First-principles data

## cubic PdSbAs (space group No. 198)
DFT (r2SCAN) results
volume: 20.6 A^3/atom

## Cs3MnBr5 (space group I4/mcm)
r²SCAN+U+rVV10 results
volume: 38.4 A^3/atom
measured: volume 39.83 Å³/atom (diffraction)

## rhombohedral Eu2BN2Cl (space group No. 166)
DFT (r2SCAN) results
volume: 19.7 A^3/atom

## trigonal KTlReBr6 (space group No. 163)
r²SCAN+rVV10 results
volume: 34.6 A^3/atom

## Sr12MgZn5 (space group Immm)
DFT (r2SCAN) results
volume: 39.7 A^3/atom

## tetragonal MnSn4Se5 (space group No. 79)
r²SCAN+rVV10 results
volume: 25.9 A^3/atom

## orthorhombic La2RhPtIn4 (space group No. 38)
DFT (r2SCAN) results
volume: 23.5 A^3/atom

## orthorhombic RbCu3Sc2S5 (space group No. 63)
DFT (r2SCAN) results
volume: 18.7 A^3/atom

## CuC2O4·3H2O (space group Pcca)
r²SCAN+rVV10 results
volume: 9.6 A^3/atom
measured: volume 10.57 Å³/atom (294 K, diffraction)

## orthorhombic Cs2GaTiCl6 (space group No. 71)
r²SCAN+U+rVV10 results
volume: 29.3 A^3/atom

## tetragonal Mn2Pt9Sb (space group No. 123)
DFT (r2SCAN) results
volume: 15.5 A^3/atom

## trigonal PdPt2Sn6 (space group No. 164)
DFT (r2SCAN) results
volume: 22.7 A^3/atom

## triclinic BaAu2GeSeS3 (space group No. 1)
r²SCAN+rVV10 results
volume: 25.4 A^3/atom

## tetragonal Hf2Ni9Sn (space group No. 123)
DFT (r2SCAN) results
volume: 12.6 A^3/atom

## rhombohedral Rb3Pu3TaSe8 (space group No. 166)
r²SCAN+rVV10 results
volume: 32.1 A^3/atom

## tetragonal MgHfZr2 (space group No. 123)
DFT (r2SCAN) results
volume: 22.9 A^3/atom

## KTb(CO3)2 (space group C2/c)
DFT (r2SCAN) results
volume: 13.1 A^3/atom

## orthorhombic YScAg4 (space group No. 65)
DFT (r2SCAN) results
volume: 19.9 A^3/atom

## KY2AuTe4 (space group Cmcm)
r²SCAN+rVV10 results
volume: 31.6 A^3/atom

## monoclinic La4BiTe2Se (space group No. 10)
r²SCAN+rVV10 results
volume: 33.0 A^3/atom

## BiSn3Se6 (space group P21/m)
r²SCAN+rVV10 results
volume: 27.6 A^3/atom

## rhombohedral BaRuO5 (space group No. 167)
DFT (r2SCAN) results
volume: 16.6 A^3/atom

## NiRh2Zn (space group I-4m2)
DFT (r2SCAN) results
volume: 12.8 A^3/atom

## trigonal CsErSnI6 (space group No. 149)
r²SCAN+rVV10 results
volume: 49.1 A^3/atom

## C10H8N2S2 (space group P21/c)
r²SCAN+rVV10 results
volume: 10.4 A^3/atom
measured: volume 10.94 Å³/atom (153 K, diffraction)

## monoclinic CdTcO4 (space group No. 15)
DFT (r2SCAN) results
volume: 12.2 A^3/atom

## rhombohedral Ba2AgP (space group No. 166)
r²SCAN+rVV10 results
volume: 37.7 A^3/atom

## monoclinic Y3Pt4In2 (space group No. 12)
DFT (r2SCAN) results
volume: 21.7 A^3/atom

## tetragonal YTiRh2 (space group No. 123)
DFT (r2SCAN) results
volume: 17.2 A^3/atom

## monoclinic Fe4Rh3Pd2 (space group No. 12)
DFT (r2SCAN) results
volume: 13.7 A^3/atom

## monoclinic La3Mg7Ag4 (space group No. 12)
DFT (r2SCAN) results
volume: 24.4 A^3/atom

## Cr2IrPt (space group Pmm2)
DFT (r2SCAN) results
volume: 14.0 A^3/atom